Calculated properties

Task: estimate the PBEsol+DMFT result for NiV$_{2}$Si$_{2}$ (P4/mbm, tetragonal).
Answer: maximum long-time d-shell magnetic moment in the paramagnetic phase 0.349 Bohr magnetons, largest equal-time local magnetic moment of any d shell 1.916 Bohr magnetons and mass enhancement m*/m 1.372

Task: estimate the r²SCAN result for In3GaAl3P7 (R3m) (-1% biaxial strain in the (0001) plane).
Answer: theoretical electronic band gap 1.43 eV

Task: estimate the HSE result for TmMn$_{2}$Ge$_{2}$ (I4/mmm, tetragonal) ((110) in-plane biaxial strain of -1.5%).
Answer: DOS within ~0.2 eV of E$_{F}$ 0.327 states/eV per atom, spin polarisation of the electronic states near the Fermi level -15.25 % and highest spin magnetic moment among all atomic sites 3.514 Bohr magnetons
In the lab, unstrained TmMn2Ge2 (I4/mmm) shows an ordered moment of 6.63 μB (polycrystal, for Tm, 2 K, neutron powder diffraction).

Q: What does HSE give for V$_{2}$RhPt (P4/mmm, tetragonal)?
A: The cell volume per atom is 13.5 Å³/atom.